How well do first-principles methods describe LiMnTiF6 (P321)?

Lattice constant a: calculated: PBE+U 8.848 Å | experiment: 8.753 Å; 8.755 Å (trigonal, LiMnGaF6 type)
Density: calculated: r2SCAN+U 3.58 g/cm³ | experiment: 3.571 g/cm³ (trigonal, LiMnGaF6 type, X-ray density)
Lattice constant c: calculated: PBE+U 4.789 Å | experiment: 4.701 Å (trigonal, LiMnGaF6 type)